1. orthorhombic ordered RbMg0.5Zn0.5AuTe2 (C222, No. 21): MACE-MPA-0 (machine-learned potential) bulk modulus K 16 GPa
2. orthorhombic LaAg2Al2 intermetallic (Cmme, No. 67), Li-on-Ag substitution (4-fold site), 1 in 12: r²SCAN energy of substitution 0.43 eV
3. hexagonal Cu5Al intermetallic (P-62m, No. 189), (10-10) slab, 11.5 Å film: r²SCAN ⟨d_NN⟩ 2.489 Å, geometric slab thickness excluding atomic radii 10.04 Å, shortest interatomic contact 2.458 Å
4. tetragonal AsSTh(100) surface (P4/nmm, No. 129), 7.9 Å film: HSEsol (remark: doubtful: this k-mesh is coarse for a metal) EA 3.92 eV
5. tetragonal Cu2Ga2NiPdZr2 (P-4m2, No. 115), neutral Ni-on-Ga antisite, 32-atom cell: r2SCAN+rVV10 electronic density of states near the Fermi level (within about 0.4 eV) 0.453 states/eV per atom
6. tetragonal TaTiNb2Zn12 intermetallic (I4/mmm, No. 139): GGA-PBEsol formation enthalpy -0.16 eV atom⁻¹
7. delafossite silver indium oxide, Ca-on-In substitution, 1 in 7: HSE calculated maximum bandgap in the neighbourhood of the Fermi energy 1.681 eV, calculated E_LUMO − E_HOMO 0.000 eV, total spin moment m_s of the cell 1 μ_B, maximum site-projected spin moment 0.092 μ_B [observed: AgInO2 (R-3m): optical gap 2.1 eV (from a Tauc plot, at an unstated temperature, by diffuse reflectance, on a powder)]
8. SnWMoS6 (tin tungsten molybdenum sulfide), neutral Sn-on-S antisite (next to 2 Mo and 1 W) in a sheet, 27-atom cell: LAK (remark: doubtful) WF 5.21 eV
9. tetragonal TaNb2Si2 (tantalum niobium silicide) (P4/mbm, No. 127): DFT-LDA electronic density of states near the Fermi level (within about 0.4 eV) 0.552 states/eV per atom
10. monoclinic Mg3Y4Co2 intermetallic (P2/m, No. 10): r²SCAN electronic density of states near the Fermi level (within about 0.4 eV) 0.837 states/eV per atom
11. Cu2ZrTe3 (C2/m), (001) surface, 14.3 Å film: DFT-LDA WF 4.47 eV
12. tetragonal mercury(II) selenide (HgSe) (P42/mnm, No. 136), In-on-Hg substitution, 1 in 16: GGA-PBEsol calculated E_LUMO − E_HOMO 0.000 eV
13. Mn5Si3-type Si3Y5, Cd-on-Si substitution, 1 in 18: r²SCAN energy of substitution 1.84 eV
14. tetragonal V5W4Ru intermetallic (P4/mmm, No. 123), (101) slab, 8.9 Å film: HSE WF 3.81 eV
15. CsOsF6 (R-3m): mBJ total magnetic moment per atom 0.38 μB/atom
16. tetragonal Mg2Sc3Hf intermetallic (P4/mmm, No. 123): r²SCAN a 3.249 Å, cell parameter along the c axis 13.31 Å, volumetric mass density 4.279 g cm⁻³, ⟨d_NN⟩ 3.167 Å, avg. distance from Hf to its 12 NNs 3.181 Å